Relaxed structures from a DFT study of Pt on Al's site in MgAl2O4 (Fd-3m)

They can include metastable forms and reference structures, such as a clean host or a free molecule. Learned potentials proposed many of the starting structures, and made any amorphous part.

A periodic cell (Al23Mg12O48Pt, charge +1), relaxed in r2SCAN with forces of up to 0.18 eV/Å left:
84
Lattice="-8.0847 -4.0424 4.0424 -4.0424 4.0424 8.0847 -4.0424 8.0847 -4.0424" pbc="T T T"
Al -4.015 6.121 -1.961
O -5.927 6.168 -1.917
O -9.979 3.949 -0.11
O -4.15 6.181 -0.082
O -5.958 7.967 -0.108
Al -2.021 2.023 0.003
Al -8.064 4.042 -0.019
Al -6.062 6.063 -0.001
O -3.927 1.911 0.109
O -6.164 4.159 0.109
O -7.973 5.946 0.083
Mg -7.054 1.011 1.014
Mg -11.134 5.048 0.991
Mg -7.052 9.119 0.989
O -3.928 0.107 1.908
O -10.196 1.93 1.929
O -2.134 1.909 1.91
O -7.973 4.136 1.896
O -6.196 5.959 1.916
Al -2.024 0.004 2.02
Al -4.04 2.022 2.021
Al -6.056 4.038 2.023
Al -8.108 6.006 1.961
O -8.232 7.933 2.033
O -8.177 -0.101 2.136
Al -10.048 0.026 2.077
O -5.947 2.134 2.133
O -12.235 3.949 2.145
O -4.153 3.937 2.134
O -10.013 6.154 2.112
Mg -5.055 -1.011 3.014
Mg -5.028 7.05 3.011
Mg -9.075 3.038 3.05
O -8.201 -1.908 3.924
O -9.988 -0.101 3.948
O -4.153 2.131 3.934
O -5.953 3.931 3.935
O -8.234 6.075 3.89
O -10.091 7.934 3.893
Al -8.083 0.001 4.041
Al -6.06 2.02 4.04
Al -4.039 4.042 4.042
Al -10.164 6.006 4.017
Pt -8.082 8.085 4.045
O -6.177 0.101 4.136
Al -12.143 4.042 4.06
O -7.966 1.91 4.16
O -10.228 4.136 4.152
O -12.042 5.946 4.151
O -6.071 8.236 4.19
O -7.931 10.097 4.194
Mg -11.11 1.01 5.071
Mg -7.051 5.034 5.074
Mg -11.136 9.118 5.073
O -7.989 0.101 5.946
O -10.208 5.959 5.929
Al -6.118 -0.026 6.007
O -6.164 1.885 5.961
O -12.016 4.159 5.96
O -3.933 4.154 5.955
Al -8.086 2.02 6.065
Al -10.102 4.039 6.068
Al -12.124 6.064 6.062
O -7.934 8.236 6.054
O -9.993 2.134 6.178
O -8.19 3.93 6.172
O -14.04 6.168 6.198
O -5.958 6.2 6.166
O -12.234 7.967 6.166
Mg -9.111 -1.01 7.069
Mg -5.073 3.051 7.053
Mg -9.114 7.05 7.097
O -8.191 2.131 7.972
O -9.992 3.936 7.972
O -12.208 6.181 7.974
Al -10.103 2.021 8.085
Al -8.084 4.042 8.086
Al -14.086 6.122 8.11
O -10.217 0.106 8.197
O -12.016 1.911 8.197
O -6.17 4.155 8.193
O -10.215 1.909 9.991
Al -10.106 0.004 10.101
Al -12.122 2.023 10.104

A periodic cell (Al23Mg12O48Pt, charge +3), relaxed in r2SCAN with forces of up to 0.16 eV/Å left:
84
Lattice="-8.0847 -4.0424 4.0424 -4.0424 4.0424 8.0847 -4.0424 8.0847 -4.0424" pbc="T T T"
Al -6.071 8.085 -2.008
Al -4.042 6.123 -1.945
O -5.936 6.168 -1.91
O -9.987 3.945 -0.098
O -4.157 6.17 -0.079
O -5.964 7.961 -0.101
Al -2.027 2.015 0.016
Al -8.067 4.036 -0.016
Al -6.069 6.058 0.007
O -3.933 1.902 0.11
O -6.173 4.154 0.113
O -7.981 5.943 0.092
Mg -7.06 1.001 1.016
Mg -11.134 5.05 1.006
Mg -7.048 9.122 0.987
O -3.932 0.109 1.911
O -10.222 1.898 1.91
O -2.138 1.904 1.923
O -7.984 4.129 1.901
O -6.201 5.948 1.923
Al -4.047 2.015 2.026
Al -6.067 4.03 2.02
Al -8.095 5.993 1.959
O -8.188 -0.116 2.14
Al -10.051 -0.005 2.089
O -5.956 2.126 2.133
O -4.164 3.921 2.144
O -10.001 6.175 2.143
O -8.231 7.933 2.064
O -12.238 3.944 2.154
Mg -5.058 -1.015 3.02
Mg -9.089 3.023 3.048
Mg -5.026 7.035 3.004
O -8.202 -1.909 3.938
O -4.163 2.127 3.942
O -5.962 3.917 3.936
O -8.231 6.096 3.897
O -10.071 7.937 3.907
O -9.998 -0.115 3.951
Al -8.091 -0.006 4.049
Al -6.069 2.015 4.04
Al -4.048 4.035 4.048
Al -10.183 5.991 4.042
Pt -8.088 8.081 4.045
O -6.183 0.102 4.145
Al -12.155 4.035 4.07
O -7.98 1.897 4.158
O -10.235 4.129 4.153
O -12.047 5.944 4.16
O -6.107 8.221 4.19
O -7.948 10.063 4.2
Mg -11.122 1.002 5.077
Mg -7.056 5.02 5.082
Mg -11.152 9.123 5.092
O -10.212 5.948 5.933
Al -6.129 -0.007 6.007
O -7.992 0.102 5.958
O -6.171 1.886 5.968
O -12.024 4.156 5.964
O -3.935 4.156 5.963
O -7.949 8.225 6.031
Al -8.098 2.014 6.07
Al -10.117 4.03 6.071
Al -12.132 6.058 6.071
Al -14.147 8.084 6.069
O -10.005 2.127 6.182
O -8.201 3.916 6.176
O -14.052 6.166 6.205
O -5.967 6.187 6.172
O -12.24 7.96 6.175
Mg -9.118 -1.015 7.081
Mg -5.081 3.053 7.056
Mg -9.132 7.036 7.109
O -8.194 2.128 7.976
O -9.993 3.921 7.974
O -12.216 6.17 7.981
Al -10.111 2.015 8.091
Al -8.09 4.036 8.091
Al -14.081 6.125 8.096
O -10.228 0.108 8.208
O -12.027 1.902 8.206
O -6.175 4.155 8.203
O -10.217 1.903 10
Al -12.124 2.015 10.112

A periodic cell (Al23Mg12O48Pt, charge -1), relaxed in r2SCAN with forces of up to 0.25 eV/Å left:
84
Lattice="-8.0847 -4.0424 4.0424 -4.0424 4.0424 8.0847 -4.0424 8.0847 -4.0424" pbc="T T T"
Al -3.994 6.221 -1.989
O -5.941 6.214 -1.937
O -9.849 4.06 -0.187
Al -8.007 4.048 -0.088
O -4.201 6.198 -0.072
O -6.029 7.974 -0.06
Al -2.042 2.037 -0.018
Al -6.069 6.069 -0.004
O -3.948 1.926 0.093
O -6.109 4.163 0.052
O -7.937 5.94 0.062
Mg -11.218 4.87 0.911
Mg -7.083 1.041 0.999
Mg -7.113 9.098 1.069
O -7.91 4.038 1.758
O -3.949 0.117 1.906
O -2.163 1.932 1.903
O -6.197 5.924 1.927
Al -2.046 0.026 2.042
O -10.126 2.013 2.002
Al -4.049 2.026 2.016
Al -6.05 4.027 1.991
Al -8.146 5.918 1.979
O -10.099 6.077 2.029
O -8.264 7.825 2.007
O -8.18 -0.092 2.135
Al -10.066 0.111 2.061
O -5.934 2.12 2.129
O -4.147 3.935 2.126
O -12.315 4.06 2.279
Mg -5.054 -1.032 3.03
Mg -9.01 3.214 3.118
Mg -5.12 7.081 3.06
O -8.385 5.497 3.743
O -8.224 -1.919 3.904
O -9.993 -0.092 3.947
O -4.148 2.124 3.94
O -5.939 3.913 3.933
O -10.121 7.825 3.863
Al -8.092 0.004 4.036
Al -6.054 2.013 4.049
Al -4.046 4.046 4.035
Al -10.15 5.919 3.982
Pt -8.094 8.094 4.037
O -6.191 0.1 4.126
Al -12.215 4.048 4.121
O -7.957 1.928 4.17
O -10.369 4.037 4.217
O -12.067 5.941 4.191
O -6.06 8.356 4.209
O -7.793 10.698 4.335
Mg -11.128 1.042 5.045
Mg -7.089 5.035 5.039
Mg -11.059 9.098 5.015
O -8.001 0.1 5.936
O -3.944 4.18 5.928
O -10.2 5.924 5.931
Al -6.116 -0.103 6.011
O -6.149 1.862 5.978
O -12.076 4.163 6.018
Al -8.079 2.013 6.073
Al -10.137 4.028 6.077
Al -12.132 6.069 6.059
O -5.991 6.23 6.137
O -12.188 7.974 6.098
O -7.918 8.356 6.066
O -9.999 2.121 6.194
O -8.195 3.913 6.188
O -14.065 6.214 6.187
Mg -9.068 7.081 7.007
Mg -9.098 -1.032 7.074
Mg -5.05 3.055 7.078
O -12.199 6.199 7.927
O -8.188 2.125 7.98
O -10.002 3.935 7.98
Al -10.112 2.026 8.079
Al -8.093 4.047 8.082
Al -14.117 6.221 8.135
O -10.222 0.117 8.179
O -12.035 1.925 8.18
O -6.2 4.18 8.183
O -10.225 1.932 9.964
Al -10.085 0.026 10.082
Al -12.146 2.037 10.086

A periodic cell (Al23Mg12O48Pt, charge -3), relaxed in r2SCAN with forces of up to 0.34 eV/Å left:
84
Lattice="-8.0847 -4.0424 4.0424 -4.0424 4.0424 8.0847 -4.0424 8.0847 -4.0424" pbc="T T T"
Al -6.084 8.096 -1.954
Al -4.019 6.082 -1.945
O -6.017 6.249 -1.795
O -3.769 4.265 -1.669
O -9.829 4.012 -0.176
Al -7.994 4.051 -0.059
Al -2.015 2.006 -0.004
Al -6.078 6.099 0.046
O -4.198 6.247 -0.002
O -6.008 8.023 -0.024
O -3.941 1.89 0.112
O -6.106 4.155 0.106
O -7.927 5.885 0.057
Mg -11.18 4.827 0.926
Mg -7.097 0.99 1.013
Mg -7.144 9.109 1.118
O -8.344 7.788 1.715
O -7.921 4.095 1.836
O -3.959 0.112 1.925
O -2.142 1.912 1.926
O -6.181 5.946 1.933
Al -10.104 0.04 2.013
O -10.121 1.979 1.995
Al -4.041 2.017 2.019
Al -6.052 4.051 1.997
O -10.089 6.004 2.021
Al -8.144 6.018 2
O -8.166 -0.152 2.147
O -5.946 2.129 2.108
O -4.134 3.928 2.117
O -12.299 3.981 2.251
Mg -5.03 -1.034 3.098
Mg -9.059 3.149 3.054
Mg -5.103 7.091 3.07
O -8.309 5.859 3.811
O -10.381 7.724 3.766
O -8.189 -1.992 3.908
O -4.159 2.135 3.924
O -5.944 3.943 3.904
O -9.918 -0.169 3.987
Al -8.093 -0.021 4.014
Al -6.096 2.023 4.001
Al -4.033 4.031 4.028
Al -10.116 5.955 3.968
Pt -8.754 8.935 4.021
O -6.249 0.116 4.058
O -8.013 1.928 4.102
Al -12.194 4.048 4.114
O -10.294 4.081 4.193
O -12.072 5.889 4.189
O -5.931 8.315 4.244
O -7.675 10.634 4.29
Mg -11.123 0.98 4.96
Mg -7.101 5.069 5.018
Mg -11.02 9.139 5.014
O -6.246 1.962 5.831
O -8.011 0.11 5.881
O -3.919 4.14 5.926
O -10.194 5.927 5.937
Al -6.095 -0.095 5.975
Al -8.099 2.013 6.018
O -12.023 4.156 6.021
Al -12.096 6.072 6.049
Al -10.126 4.03 6.068
O -12.162 7.972 6.099
Al -14.093 8.082 6.055
O -10.012 2.109 6.162
O -8.209 3.93 6.171
O -14.005 6.191 6.185
O -5.955 6.151 6.161
Mg -5.101 3.021 7.048
Mg -9.073 7.074 7.035
Mg -9.032 -1.029 7.072
O -12.13 6.216 7.941
O -8.2 2.126 7.954
O -9.999 3.917 7.979
Al -10.097 2.004 8.071
Al -8.087 4.03 8.089
Al -14.032 6.096 8.137
O -10.196 0.095 8.176
O -12.008 1.896 8.179
O -6.193 4.155 8.211
O -10.193 1.909 9.976
Al -12.122 2.002 10.098

A periodic cell (Al23Mg12O48Pt, charge -2, atomic moments summing to 1 μB), relaxed in r2SCAN with forces of up to 0.15 eV/Å left:
84
Lattice="-8.0847 -4.0424 4.0424 -4.0424 4.0424 8.0847 -4.0424 8.0847 -4.0424" pbc="T T T"
Al -3.975 6.195 -1.965
O -5.934 6.204 -1.931
O -3.803 4.347 -1.828
O -9.837 4.048 -0.193
Al -7.994 4.043 -0.096
O -6.042 7.976 -0.061
Al -2.027 2.031 -0.011
O -7.924 5.911 0.028
Al -6.066 6.068 -0.003
O -4.21 6.229 -0.03
O -3.941 1.918 0.098
O -6.094 4.161 0.054
Mg -11.218 4.827 0.908
Mg -7.094 1.037 1.007
Mg -7.13 9.088 1.083
O -7.898 4.042 1.745
O -3.949 0.113 1.912
O -2.158 1.925 1.91
O -6.201 5.931 1.927
O -8.322 7.793 1.852
Al -4.045 2.026 2.018
O -10.096 2.052 2.024
Al -6.049 4.035 1.984
Al -8.158 5.941 1.959
O -10.118 6.043 2.01
Al -10.156 7.972 1.961
Al -2.041 0.015 2.052
Al -10.059 0.123 2.079
O -5.932 2.125 2.127
O -4.141 3.937 2.124
O -8.162 -0.102 2.159
O -12.318 4.049 2.289
Mg -5.052 -1.029 3.052
Mg -8.997 3.268 3.13
Mg -5.136 7.092 3.081
O -8.404 5.464 3.718
O -10.246 7.797 3.807
O -8.21 -1.943 3.911
O -4.149 2.133 3.938
O -5.939 3.926 3.93
O -9.952 -0.105 3.978
Al -8.085 0.003 4.04
Al -6.062 2.02 4.048
Al -4.044 4.048 4.036
Al -10.163 5.936 3.968
O -6.217 0.113 4.103
Al -12.226 4.048 4.134
Pt -8.107 8.083 4.065
O -7.961 1.951 4.167
O -10.382 4.044 4.231
O -12.094 5.919 4.201
O -5.951 8.375 4.272
O -7.771 10.706 4.357
Mg -11.124 1.036 5.022
Mg -7.099 5.069 5.03
Mg -11.041 9.086 5
O -8.011 0.111 5.917
O -3.936 4.168 5.932
O -10.201 5.929 5.928
O -6.155 1.877 5.968
O -12.076 4.165 6.036
Al -8.076 2.018 6.065
Al -10.143 4.033 6.079
Al -12.132 6.067 6.061
O -12.185 7.969 6.087
O -10 2.122 6.195
O -8.196 3.924 6.189
O -14.062 6.203 6.193
O -5.976 6.215 6.155
Mg -9.047 7.088 6.996
Mg -9.078 -1.028 7.071
Mg -5.034 3.026 7.092
O -12.171 6.212 7.921
O -8.186 2.13 7.978
O -10.001 3.935 7.986
Al -10.109 2.024 8.082
Al -8.088 4.046 8.085
O -10.216 0.114 8.178
O -12.031 1.922 8.186
O -6.193 4.167 8.192
Al -14.098 6.196 8.153
O -10.217 1.927 9.968
Al -10.076 0.015 10.086
Al -12.141 2.032 10.097

A periodic cell (Al23Mg12O48Pt, atomic moments summing to 0.9 μB), relaxed in r2SCAN with forces of up to 0.47 eV/Å left:
84
Lattice="-8.0847 -4.0424 4.0424 -4.0424 4.0424 8.0847 -4.0424 8.0847 -4.0424" pbc="T T T"
Al -4.01 6.158 -1.986
O -5.94 6.191 -1.926
O -9.941 3.995 -0.138
O -4.175 6.194 -0.086
O -5.988 7.976 -0.097
Al -2.036 2.033 -0.008
Al -8.053 4.048 -0.043
Al -6.069 6.069 -0.005
O -3.943 1.921 0.1
O -6.151 4.162 0.086
O -7.964 5.944 0.078
Mg -7.075 1.025 1.004
Mg -11.164 5.009 0.963
Mg -7.079 9.112 1.017
O -7.958 4.1 1.844
O -3.942 0.114 1.905
O -2.148 1.923 1.905
O -6.198 5.946 1.914
Al -2.035 0.016 2.024
O -10.17 1.965 1.958
Al -4.048 2.026 2.016
Al -6.062 4.037 2.008
Al -8.128 5.98 1.98
O -8.251 7.894 2.003
O -8.183 -0.096 2.136
Al -10.066 0.063 2.061
O -5.948 2.13 2.127
O -4.155 3.938 2.127
O -10.054 6.13 2.073
O -12.265 3.995 2.187
Mg -5.057 -1.015 3.023
Mg -5.071 7.068 3.026
Mg -9.06 3.087 3.068
O -8.295 5.841 3.832
O -8.216 -1.909 3.911
O -9.992 -0.096 3.944
O -4.154 2.132 3.932
O -5.949 3.924 3.93
O -10.124 7.894 3.878
Al -8.091 0.005 4.037
Al -6.062 2.019 4.04
Al -4.045 4.048 4.034
Al -10.147 5.979 3.999
Pt -8.089 8.072 4.035
O -6.19 0.106 4.129
Al -12.171 4.048 4.075
O -7.966 1.92 4.162
O -10.284 4.1 4.17
O -12.05 5.943 4.164
O -6.06 8.288 4.196
O -7.884 10.335 4.244
Mg -11.111 9.111 5.049
Mg -11.124 1.025 5.053
Mg -7.067 5.032 5.06
O -7.999 0.106 5.938
O -3.942 4.17 5.939
O -10.214 5.945 5.929
Al -6.116 -0.053 6.012
O -6.164 1.879 5.964
O -12.041 4.162 5.977
Al -8.088 2.02 6.066
Al -10.119 4.037 6.066
Al -12.133 6.069 6.058
O -12.225 7.976 6.14
O -7.932 8.288 6.068
O -10.001 2.129 6.18
O -8.197 3.925 6.178
O -14.053 6.192 6.188
O -5.974 6.215 6.153
Mg -9.105 -1.015 7.071
Mg -5.071 3.062 7.057
Mg -9.101 7.068 7.056
O -8.196 2.132 7.974
O -10.001 3.938 7.973
O -12.213 6.194 7.953
Al -10.112 2.026 8.08
Al -8.094 4.048 8.082
Al -14.114 6.158 8.118
O -10.222 0.114 8.186
O -12.028 1.921 8.185
O -6.189 4.17 8.186
O -10.222 1.923 9.98
Al -10.104 0.016 10.093
Al -12.136 2.033 10.092

A periodic cell (Al23Mg12O48Pt, charge +2, atomic moments summing to 0.9 μB), relaxed in r2SCAN with forces of up to 0.39 eV/Å left:
84
Lattice="-8.0847 -4.0424 4.0424 -4.0424 4.0424 8.0847 -4.0424 8.0847 -4.0424" pbc="T T T"
Al -4.029 6.132 -1.947
O -5.923 6.167 -1.916
O -9.979 3.949 -0.101
O -4.146 6.177 -0.082
O -5.953 7.964 -0.107
Al -2.018 2.02 0.012
Al -8.06 4.042 -0.017
Al -6.059 6.062 0.003
O -3.922 1.91 0.11
O -6.164 4.161 0.112
O -7.972 5.95 0.088
Mg -7.047 1.007 1.016
Mg -11.128 5.058 0.998
Mg -7.04 9.127 0.978
O -3.923 0.107 1.91
O -10.211 1.906 1.914
O -2.13 1.909 1.916
O -7.976 4.134 1.902
O -6.194 5.957 1.922
Al -2.023 0.008 2.022
Al -4.038 2.02 2.024
Al -6.051 4.032 2.025
Al -8.088 5.994 1.954
O -8.176 -0.103 2.135
Al -10.035 0.004 2.09
O -5.946 2.131 2.132
O -12.227 3.949 2.147
O -4.152 3.933 2.138
O -9.991 6.176 2.135
O -8.22 7.938 2.064
Mg -5.052 -1.009 3.011
Mg -5.012 7.04 3.005
Mg -9.074 3.023 3.051
O -8.195 -1.904 3.93
O -9.99 -0.102 3.948
O -4.153 2.13 3.938
O -5.953 3.928 3.936
O -8.229 6.095 3.897
O -10.059 7.937 3.906
Al -8.08 -0.002 4.045
Al -6.057 2.02 4.036
Al -4.037 4.041 4.044
Al -10.173 5.993 4.036
Pt -8.073 8.078 4.044
O -6.17 0.1 4.141
Al -12.142 4.042 4.065
O -10.223 4.133 4.15
O -7.964 1.901 4.161
O -12.037 5.95 4.153
O -6.098 8.231 4.184
O -7.933 10.069 4.194
Mg -11.109 1.007 5.078
Mg -7.042 5.023 5.084
Mg -11.148 9.127 5.085
O -10.204 5.958 5.93
Al -6.126 -0.007 5.999
O -7.984 0.1 5.955
O -6.16 1.883 5.964
O -12.013 4.161 5.961
O -3.929 4.154 5.96
O -7.942 8.231 6.026
Al -8.088 2.021 6.068
Al -10.1 4.032 6.074
Al -12.123 6.062 6.066
O -9.993 2.131 6.179
O -8.189 3.928 6.172
O -14.042 6.168 6.202
O -5.957 6.198 6.168
O -12.232 7.964 6.172
Mg -5.076 3.059 7.049
Mg -9.114 -1.008 7.074
Mg -9.12 7.039 7.113
O -8.187 2.13 7.972
O -9.987 3.933 7.974
O -12.208 6.177 7.979
Al -10.101 2.02 8.087
Al -8.081 4.041 8.089
Al -14.073 6.131 8.096
O -10.216 0.107 8.202
O -12.015 1.91 8.203
O -6.165 4.155 8.196
O -10.21 1.909 9.995
Al -10.103 0.008 10.102
Al -12.114 2.019 10.108

A periodic cell (Al23Mg12O48Pt, charge +2, net moment 1 μB), relaxed in HSE06:
84
Lattice="-8.0847 -4.0424 4.0424 -4.0424 4.0424 8.0847 -4.0424 8.0847 -4.0424" pbc="T T T"
Al -4.032 6.134 -1.951
O -5.923 6.168 -1.914
O -9.982 3.946 -0.099
O -4.144 6.174 -0.089
O -5.951 7.964 -0.107
Al -2.019 2.017 0.013
Al -8.061 4.041 -0.016
Al -6.059 6.062 0.003
O -3.921 1.91 0.112
O -6.166 4.161 0.113
O -7.973 5.951 0.095
Mg -7.046 1.005 1.017
Mg -11.126 5.066 0.999
Mg -7.037 9.132 0.973
O -3.922 0.106 1.909
O -10.217 1.896 1.907
O -2.13 1.908 1.915
O -7.978 4.136 1.904
O -6.195 5.956 1.92
Al -2.025 0.009 2.02
Al -4.037 2.02 2.024
Al -6.05 4.031 2.028
Al -8.085 5.991 1.957
O -8.181 -0.101 2.134
Al -10.033 0 2.092
O -5.945 2.132 2.133
O -12.224 3.946 2.144
O -4.153 3.934 2.139
O -9.985 6.186 2.141
O -8.203 7.945 2.1
Mg -5.051 -1.007 3.011
Mg -9.076 3.017 3.049
Mg -5.008 7.035 3.002
O -8.197 -1.902 3.928
O -9.991 -0.101 3.944
O -4.154 2.13 3.936
O -5.953 3.928 3.937
O -8.216 6.125 3.908
O -10.025 7.945 3.922
Al -8.08 -0.001 4.045
Al -6.057 2.023 4.035
Al -4.037 4.041 4.044
Al -10.168 5.991 4.04
Pt -8.081 8.082 4.046
O -6.169 0.099 4.146
Al -12.141 4.041 4.064
O -10.221 4.136 4.147
O -7.963 1.9 4.162
O -12.031 5.951 4.152
O -6.135 8.222 4.168
O -7.943 10.041 4.182
Mg -11.108 1.005 5.079
Mg -7.038 5.021 5.087
Mg -11.152 9.132 5.088
O -10.205 5.957 5.931
Al -6.127 -0.003 5.998
O -7.979 0.099 5.957
O -6.161 1.881 5.964
O -12.012 4.161 5.959
O -3.93 4.154 5.96
O -7.957 8.222 5.99
Al -8.09 2.023 6.068
Al -10.097 4.031 6.075
Al -12.123 6.062 6.066
O -9.992 2.132 6.18
O -8.188 3.928 6.173
O -14.04 6.168 6.202
O -5.956 6.201 6.169
O -12.233 7.964 6.174
Mg -5.079 3.061 7.046
Mg -9.114 -1.007 7.074
Mg -9.123 7.035 7.117
O -8.189 2.13 7.971
O -9.986 3.934 7.972
O -12.214 6.174 7.981
Al -10.101 2.02 8.088
Al -8.081 4.041 8.088
Al -14.076 6.134 8.093
O -10.216 0.106 8.203
O -12.013 1.91 8.204
O -6.165 4.154 8.196
O -10.21 1.908 9.995
Al -10.106 0.009 10.1
Al -12.112 2.017 10.107

A periodic cell (Al23Mg12O48Pt, charge +1), relaxed in HSE06 with forces of up to 0.35 eV/Å left:
84
Lattice="-8.0847 -4.0424 4.0424 -4.0424 4.0424 8.0847 -4.0424 8.0847 -4.0424" pbc="T T T"
Al -4.019 6.117 -1.965
O -5.929 6.169 -1.915
O -9.981 3.945 -0.11
O -4.15 6.181 -0.087
O -5.958 7.968 -0.109
Al -2.021 2.022 0.002
Al -8.066 4.043 -0.017
Al -6.061 6.064 -0.001
O -3.927 1.911 0.11
O -6.165 4.16 0.109
O -7.973 5.947 0.086
Mg -7.055 1.01 1.014
Mg -11.132 5.049 0.993
Mg -7.054 9.118 0.99
O -3.927 0.107 1.907
O -10.199 1.926 1.926
O -2.134 1.908 1.909
O -7.973 4.14 1.898
O -6.194 5.958 1.914
Al -2.024 0.003 2.019
Al -4.04 2.021 2.021
Al -6.057 4.039 2.023
Al -8.104 6.01 1.965
O -8.18 -0.102 2.136
Al -10.052 0.021 2.073
O -5.947 2.134 2.133
O -12.235 3.945 2.144
O -4.153 3.935 2.135
O -10.009 6.159 2.116
O -8.226 7.94 2.058
Mg -5.055 -1.01 3.014
Mg -9.076 3.036 3.049
Mg -5.03 7.052 3.013
O -8.2 -1.909 3.924
O -9.988 -0.102 3.945
O -4.154 2.132 3.932
O -5.953 3.931 3.934
O -8.228 6.1 3.896
O -10.067 7.94 3.898
Al -8.083 0 4.042
Al -6.06 2.021 4.039
Al -4.04 4.042 4.042
Al -10.16 6.01 4.021
Pt -8.082 8.083 4.049
O -6.177 0.102 4.139
Al -12.142 4.042 4.059
O -7.965 1.909 4.16
O -10.227 4.14 4.152
O -12.038 5.947 4.152
O -6.097 8.23 4.184
O -7.938 10.07 4.187
Mg -11.11 1.01 5.07
Mg -7.052 5.037 5.073
Mg -11.135 9.117 5.071
O -7.986 0.102 5.947
O -10.21 5.958 5.931
Al -6.114 -0.021 6.01
O -6.166 1.887 5.959
O -12.015 4.159 5.959
O -3.932 4.154 5.955
O -7.94 8.23 6.028
Al -8.085 2.021 6.065
Al -10.102 4.039 6.068
Al -12.125 6.064 6.063
O -9.992 2.134 6.178
O -8.19 3.931 6.172
O -14.04 6.169 6.196
O -5.957 6.198 6.168
O -12.235 7.968 6.167
Mg -9.11 -1.01 7.07
Mg -5.072 3.049 7.053
Mg -9.112 7.052 7.095
O -8.192 2.131 7.971
O -9.99 3.935 7.971
O -12.212 6.181 7.975
Al -10.104 2.021 8.084
Al -8.083 4.042 8.085
Al -14.09 6.117 8.106
O -10.218 0.107 8.198
O -12.015 1.911 8.198
O -6.17 4.154 8.193
O -10.215 1.908 9.991
Al -10.106 0.003 10.101
Al -12.122 2.021 10.104

A periodic cell (Al23Mg12O48Pt, net moment 1 μB), relaxed in HSE06 with forces of up to 0.31 eV/Å left:
84
Lattice="-8.0847 -4.0424 4.0424 -4.0424 4.0424 8.0847 -4.0424 8.0847 -4.0424" pbc="T T T"
Al -4.016 6.155 -1.991
O -5.944 6.192 -1.925
O -9.942 3.992 -0.137
O -4.174 6.194 -0.089
O -5.987 7.975 -0.099
Al -2.036 2.033 -0.009
Al -8.054 4.047 -0.041
Al -6.069 6.069 -0.006
O -3.942 1.921 0.101
O -6.152 4.162 0.088
O -7.965 5.943 0.08
Mg -7.076 1.025 1.003
Mg -11.162 5.011 0.966
Mg -7.081 9.111 1.017
O -7.959 4.104 1.846
O -3.941 0.115 1.905
O -2.148 1.922 1.904
O -6.195 5.945 1.913
Al -2.035 0.015 2.023
O -10.175 1.958 1.953
Al -4.048 2.026 2.016
Al -6.062 4.038 2.009
Al -8.124 5.984 1.983
O -8.244 7.9 2.028
O -8.186 -0.096 2.136
Al -10.07 0.056 2.058
O -5.948 2.131 2.128
O -4.156 3.937 2.127
O -10.05 6.135 2.078
O -12.265 3.992 2.186
Mg -5.056 -1.015 3.023
Mg -5.072 7.07 3.028
Mg -9.063 3.083 3.065
O -8.291 5.861 3.836
O -8.217 -1.909 3.911
O -9.992 -0.096 3.942
O -4.155 2.133 3.93
O -5.949 3.923 3.93
O -10.1 7.9 3.884
Al -8.091 0.005 4.037
Al -6.061 2.019 4.041
Al -4.046 4.048 4.035
Al -10.145 5.984 4.004
Pt -8.091 8.081 4.034
O -6.19 0.106 4.132
Al -12.169 4.047 4.073
O -7.965 1.919 4.162
O -10.281 4.104 4.169
O -12.047 5.943 4.163
O -6.084 8.281 4.191
O -7.889 10.317 4.239
Mg -11.111 9.11 5.047
Mg -11.125 1.025 5.051
Mg -7.068 5.031 5.059
O -7.995 0.106 5.938
O -3.941 4.171 5.939
O -10.214 5.945 5.932
Al -6.111 -0.047 6.017
O -6.165 1.883 5.963
O -12.039 4.162 5.976
O -7.937 8.281 6.044
Al -8.087 2.019 6.067
Al -10.119 4.038 6.066
Al -12.133 6.068 6.058
O -12.226 7.975 6.141
O -10 2.131 6.18
O -8.197 3.923 6.179
O -14.052 6.192 6.184
O -5.974 6.211 6.154
Mg -9.104 -1.015 7.071
Mg -5.07 3.063 7.058
Mg -9.1 7.07 7.056
O -8.198 2.132 7.973
O -10.001 3.937 7.972
O -12.217 6.194 7.953
Al -10.112 2.026 8.08
Al -8.093 4.048 8.082
Al -14.119 6.155 8.112
O -10.223 0.115 8.187
O -12.026 1.921 8.186
O -6.189 4.171 8.186
O -10.223 1.922 9.98
Al -10.105 0.015 10.093
Al -12.137 2.033 10.092
